Calculated properties

formula; symmetry; system; theory; remark; cell volume per atom [A^3/atom]; measured
Ga4InMgSe8; #216; -; HSE06; -; 23.5; -
NiPtMoTa; #47; -; SCAN; -; 14.3; -
IrNbZr2; #40; -; HSE06; -; 18.6; -
CaAuSb; P63mc; -; BEEF-vdW; -; 26.3; CaAuSb (P63/mmc): volume 23.85 Å³/atom (diffraction)
ordered Mg0.5Cd0.5PtIn; #115; -; PET-OMAD-S (machine-learned potential); -; 21.1; -
n = 3 Ruddlesden–Popper Ti3Sr4O10; -; -; MACE-MPA-0 (machine-learned potential); -; 13.0; -
chalcopyrite AlCuSe2; -; +1% biaxial strain in the (100) plane; r²SCAN; -; 21.8; unstrained AlCuSe2 (I-42d): volume 21.54 Å³/atom (diffraction)
SiGeO4; I41md; -; r²SCAN; -; 8.5; -
ZnHgMgSe3; #156; -2% biaxial strain in the (11-20) plane; r2SCAN+D4; -; 25.3; -
GaZn2CuTe4; #121; +1.6% biaxial strain in the (100) plane; Hartree-Fock; -; 32.3; -
Ca2As2O7; #2; -; PBEsol; -; 13.0; -
BaMgS2; Cmcm; -; r²SCAN; -; 26.3; -
Cu2AuLa; #160; -; SevenNet-0 (machine-learned potential); -; 20.4; -
Ga2AuPdCa; #119; -; PBEsol; -; 19.2; -
MgCdZn3O5; Imm2; -; SOGGA; -; 12.6; -
PdAu5; #123; -; SOGGA; -; 16.3; -
Pd5Fe4; #139; -; HISS; doubtful: it relaxed to a cell whose proportions differ from the given one's by over 8%; 14.9; -
ordered Ba0.5Sr0.5Cu2O2; #119; -; LDA; -; 14.7; -
InY2RbS4; #187; +1% biaxial strain in the (11-20) plane; optB88-vdW; -; 26.7; -
Al4SnSiSe2; I-4; -; LDA; -; 24.3; -
ZnCd4S2Se3; R3m; -; PBEsol; -; 25.6; -
Ir2CaSiGe; #107; -1% biaxial strain in the (100) plane; MS1; -; 16.9; -
NiGeO3; #148; -; r2SCAN+rVV10; -; 9.5; -
Co8Pd; #139; +1% biaxial strain in the (001) plane; HSE06; doubtful: it relaxed to a cell whose proportions differ from the given one's by over 8%; 12.4; -